Simulation summary

Compound	Space group	System	Method	Calculated band gap [eV]	measured
PbAl2HfO6	P4/mmm	-	HSEsol	3.2	-
InAl3Sb4	Pmm2	under biaxial strain of -1.5% in the (100) plane	HSE06@PBE	1.3	-
FeNbO4	F222	-	DFT-HSE06	2.7	FeNbO4 (phase not stated): band gap 2.05 eV (indirect, photoelectrolysis quantum efficiency)
MgCdZnTe3	P3m1	-	DFT-PBE	0.0	-
PtPd2Ni	Pmm2	-	DFT-PBEsol	0.0	-
Sn2C3	R3m	-	rVV10	0.0	-
WMoN2	Pmm2	under biaxial strain of -0.5% in the (010) plane	DFT-PBE	0.0	-
Ge4SeS3	Pm	-	GW (G₀W₀@PBE)	1.3	-
zinc-blende gallium(III) nitride	F-43m	under biaxial strain of +2.4% in the (001) plane	GW (G₀W₀@PBE)	2.6	unstrained GaN (zincblende, F-43m): band gap 3.3 eV (0 K)
MoSi7C8	R3m	+1% strain applied along the [0001] axis	GFN1-xTB (tight binding)	0.0	-
c-boron monoarsenide	-	under biaxial strain of -0.8% in the (001) plane	GFN1-xTB (tight binding)	1.2	unstrained BAs (cubic (zinc blende), F-43m): band gap 1.82 eV (single crystal, 300 K, UV-visible absorption)
BiAlO3	R3m	under uniaxial strain of +1.5% in the [11-20] direction, other dimensions fixed	DFT-PBE	2.5	-